URe2 (P63/mmc): theory against experiment

### Volume
| source | value | notes |
|---|---|---|
| PBEsol | 17.56 Å³/atom | calculated |
| MACE-MPA-0 (machine-learned potential) | 18.13 Å³/atom | calculated |
| r2SCAN | 17.89 Å³/atom | calculated |
| lab | 18.24 Å³/atom | diffraction |

### Lattice constant c
| source | value | notes |
|---|---|---|
| PBEsol | 8.122 Å | calculated |
| r2SCAN | 8.151 Å | calculated |
| lab | 8.501 Å | MgZn2 type, high-temperature form, above 180 C |
| lab | 8.561 Å | diffraction |

### Lattice constant a
| source | value | notes |
|---|---|---|
| PBEsol | 5.473 Å | calculated |
| r2SCAN | 5.514 Å | calculated |
| lab | 5.433 Å | MgZn2 type, high-temperature form, above 180 C |